Co₂AlGa₂ (space group No. 164) was studied in DFT (r2SCAN), where its formation energy equals -0.24 eV/atom.
Within r2SCAN+rVV10, TiCo₂Al₅ (space group No. 10) is found to have a formation energy of -0.16 eV/atom.
Within PET-OMat-S (machine-learned potential), WTi₈ (space group No. 139) is found to have a formation energy of 0.07 eV/atom.
C₁₄H₂₄Ge₂ (space group No. 12) was studied in r2SCAN+rVV10, where its formation energy equals -0.07 eV/atom.
HfZrVSe₆ (space group No. 156) was studied in LAK (remark: doubtful: it includes the strain energy of another functional's geometry), where its formation energy equals -0.85 eV/atom.
Within DFT (PBEsol), LiFe2B2 (space group I4/mmm) is found to have a formation energy of -0.10 eV/atom.
Within SevenNet-l3i5 (machine-learned potential), HfZrNbSb (space group No. 139) is found to have a formation energy of -0.25 eV/atom.
fluorite-type PtAl2 (space group Fm-3m) was studied in hybrid DFT (HSE06), where its formation energy equals -1.01 eV/atom. As measured, it has a formation enthalpy of -252 kJ/mol, or -0.8706 eV/atom (quoted from the de Boer and Pretorius compilations).